Simulation summary

formula & symmetry & case & functional & remark & result & lab value \\
\hline
MnFeNiGa & F4̄3m & - & r²SCAN & - & cell length a 5.718 angstrom; theoretical density 8.498 g/cc; mean nearest-neighbor separation 2.476 angstrom; shortest Mn–neighbor distance in the first coordination shell 2.476 angstrom; longest Mn–neighbour distance in the first coordination sphere 2.476 angstrom & a = 5.799 Å (powder X-ray diffraction) \\
V₂TaIr & P4₂/mmc & - & GGA-PBEsol & - & density of states N(E) averaged over approximately EF ± 0.2 eV 0.725 states/eV per atom; Hill shear modulus 124.9 GPa; aggregate Young's modulus Y (VRH) 321.9 GPa; C11 487.1 GPa; C12 141.3 GPa; C13 139.8 GPa & - \\
Co₂Pt₂IrAl & P4mm & - & r²SCAN & - & theoretical density 15.00 g/cc; mean nearest-neighbor separation 2.564 angstrom; cell length a 2.784 angstrom; unit-cell parameter c 10.39 angstrom; ⟨dNN⟩ (Ir site, 12-fold coordination) 2.709 angstrom & - \\
NbTiGe & I4/mmm & - & HSE & - & average volume per atom 16.2 Å³/atom & - \\
ordered Zn₀.₅Hg₀.₅S & P3m1 & on the lattice of ZnHgSe2 & HSE & - & calculated band-gap energy 0.95 eV & - \\
Y₃SnSb₄ & Pm3̄m & - & r²SCAN & - & average volume per atom 30.2 Å³/atom & - \\
In₄Sb₂S₃ & P3̄m1 & - & DFT-LDA & - & density of states N(E) averaged over approximately EF ± 0.2 eV 0.383 states/eV per atom & - \\
SnPbSi₂O₈ & C2/m & - & LAK & - & formation energy per atom -2.01 eV per atom & - \\
wurtzite HgS & P6₃mc & - & HSE & - & calculated band-gap energy 0.30 eV & HgS (trigonal): band gap 2.0 eV (approximate value) \\
TeO₃ & P6₃22 & - & DFT-LDA & doubtful: it includes the strain energy of another functional's geometry & structural energy difference relative to the R3̄c form 63.01 meV atom⁻¹ & - \\
BaIr₂Cu & R3m & -2.4% biaxial strain in the (0001) plane & r²SCAN+SOC & - & density of states N(E) averaged over approximately EF ± 0.2 eV 0.948 states/eV per atom; mean Fermi speed 2.738 10⁵ m/s; strain energy 31.27 meV atom⁻¹; direction-averaged in-plane stress σip (positive for tension) -9.484 GPa & - \\
monoclinic HfO₂ & - & - & HSE12 & - & calculated Eg^dir 6.220 eV & smallest direct gap 5.61 eV (monoclinic, powder, 300 K, diffuse reflectance) \\
Ba₂Sr₂Ag & P4/mmm & - & r²SCAN & - & ρ0λ along c 28.86 10⁻¹⁶ Ω m² & - \\
SrV2O6 & C2/m & at 2 GPa & r²SCAN & - & static dielectric constant 22.7 & - \\
HfIrAuIn & F4̄3m & - & GGA-PBEsol & - & density of states N(E) averaged over approximately EF ± 0.2 eV 0.547 states/eV per atom; mean Fermi speed 5.395 10⁵ m/s; C11 177.0 GPa; C12 180.7 GPa; C44 63.66 GPa; direction-averaged ωp 4.994 eV & - \\
LaRu2Si2B & P4/mmm & - & r²SCAN & - & theoretical density 7.228 g/cc; mean nearest-neighbor separation 2.322 angstrom; cell length a 4.145 angstrom; unit-cell parameter c 5.457 angstrom; ⟨dNN⟩ (Si site, 6-fold coordination) 2.608 angstrom & - \\
AsOBr & P4/nmm & - & OFR2 & doubtful: it includes the strain energy of another functional's geometry & formation energy per atom -0.75 eV per atom & - \\
ZrV₂S₃Se₃ & P3m1 & - & DFT-LDA & - & density of states N(E) averaged over approximately EF ± 0.2 eV 0.483 states/eV per atom; spin polarization around the Fermi energy 28.67 %; largest local spin magnetic moment μ_spin 1.001 Bohr magnetons & - \\
RbCdIrCl₆ & P312 & - & TM & - & electron effective mass m* 3.49 m₀ & - \\
AuAg & P3̄m1 & - & HSE & doubtful: it includes the strain energy of another functional's geometry & formation energy per atom -0.02 eV per atom & Ag0.5Au0.5 (alloy, Fm-3m): formation enthalpy -0.95 kcal/mol (solid solution) \\
WVSiN & Pmm2 & - & GGA-PBEsol & - & bulk elastic modulus 252 GPa & - \\
Cs4KRb3Te4 & P-43m & - & B3PW91 & - & calculated band-gap energy 3.05 eV & - \\
Ru₂IrNi & Pmm2 & - & GGA-PBEsol & without LO-TO splitting & highest-frequency Γ mode without LO–TO splitting 238 1/cm & - \\
ordered Mg₀.₅Hg₀.₅Si₀.₅Ge₀.₅P₂ & I4̄ & - & PET-MAD-S 1.6+D3(BJ) (machine-learned potential) & - & average volume per atom 21.3 Å³/atom & - \\
CsIBr₂ & R3̄m & - & AM05 & - & formation energy per atom -1.35 eV per atom & - \\
ScNi₅ & F4̄3m & +1.6% biaxial strain in the (111) plane, other dimensions held & HSE & - & density of states N(E) averaged over approximately EF ± 0.2 eV 0.752 states/eV per atom; strain energy 7.305 meV atom⁻¹; direction-averaged in-plane stress σip (positive for tension) 5.795 GPa & - \\
ordered InP₀.₈Sb₀.₂ & Cm & +2% uniaxial strain along [100] & r²SCAN & without LO-TO splitting & highest-frequency Γ mode without LO–TO splitting 323 1/cm & - \\
Hf₂NbAu & P4/mmm & - & DFT-LDA & doubtful: it includes the strain energy of another functional's geometry & formation energy per atom -0.29 eV per atom & - \\
ordered Ga₀.₇₅Al₀.₂₅As₀.₅Sb₀.₅ & R3m & - & r²SCAN & - & lowest zone-centre optic mode frequency (negative when imaginary) 42.18 1/cm & - \\
Ba₄CuPdO₆ & C2/m & - & GGA-PBEsol & - & average volume per atom 16.7 Å³/atom & - \\
Ag₅InSb & P4/mmm & - & r²SCAN & - & theoretical density 9.002 g/cc; mean nearest-neighbor separation 2.879 angstrom; cell length a 4.290 angstrom; unit-cell parameter c 7.778 angstrom; mean radius of the first coordination shell around the silver site 2.960 angstrom & - \\
ordered RbIn₀.₅Ga₀.₅S₂ & P2/m & - & r²SCAN & doubtful & directionally averaged hole effective mass (harmonic mean) 0.872 m₀ & - \\